DFT results

6H-SiC (P6₃mc, #186) by GGA-PBEsol → calculated direct band gap 3.015 eV [expt.: SiC (3C, F-43m): smallest direct gap 5.8 eV (X5v-X1c critical point transition, assigned with band calculation, reflectivity)]
ZnGeN₂ (R-3m, #166) by GGA-PBEsol (remark: without LO-TO splitting) → highest phonon wavenumber at q = 0 (without LO–TO splitting) 626 cm-1 [expt.: ZnGeN2 (Pna21): highest zone-centre phonon 785.9 cm⁻¹ (single crystal, polarized micro-Raman)]
ZrNbC2 (P4/mmm), 1 + 1 superlattice by r²SCAN → atomic volume 12.1 Å^3/atom
RePt (Pmma) by GGA-PBEsol → compression modulus 358 GPa
wurtzite ZnO (P63mc), +0.75% uniaxial strain along [0001] by PBEsol on HSE06 bands with spin–orbit coupling → electron mobility (directional average, 300 K) 306.7 cm²/(V s), electron mobility along the stress direction at room temperature 268.7 cm²/(V s), electron mobility μe at room temperature averaged over directions normal to the stress axis 325.7 cm²/(V s) [expt.: unstrained ZnO (wurtzite, P63mc): electron mobility 200 cm²/(V s) (bulk)]
half-Heusler ScPdSb by GGA-PBEsol → lowest optical phonon frequency at Γ (imaginary shown as negative) 173.1 cm-1, lattice thermal conductivity at room temperature, averaged over x, y and z 13.96 W m⁻¹ K⁻¹, directionally averaged lattice thermal conductivity at room temperature without isotope scattering 14.34 W m⁻¹ K⁻¹
CsCl-type MgAg by GGA-PBEsol → elastic modulus C44 56.61 GPa, ν_VRH 0.319 [expt.: C44 47.55 GPa (single crystal, 300 K, ultrasonic pulse-echo)]
In2PAs (P3m1) by PBE+D4 (remark: doubtful: the gap is so narrow that the bands may be crossed or inverted) → calculated E_gap 0.02 eV